According to DFT (r2SCAN), NiThGe in P4/nmm (remark: the magnetic order is undecided) has a highest magnetic moment on any atom of 0.09 μ_B, a saturation magnetisation μ_0M_s of 0.06 T and an absolute value of the spin polarization at EF of 9 %.
At the hybrid DFT (HSE06) level, MnMgO3 in R3c shows a highest magnetic moment on any atom of 2.60 μ_B, a saturation magnetisation μ_0M_s of 0.75 T and an energy of the lowest non-ferromagnetic order relative to the ferromagnetic state of 4 meV per magnetic atom. In experiments on MnMgO3 (R-3), the ordered moment is 2.527 μB (for Mn, 3 K, powder neutron diffraction).